Computed values

AuSn2 [Pa-3]
functional: r2SCAN meta-GGA
volume: 25.1 A^3/atom
expt.: AuSn2 (Pbca): volume 23.72 Å³/atom (diffraction)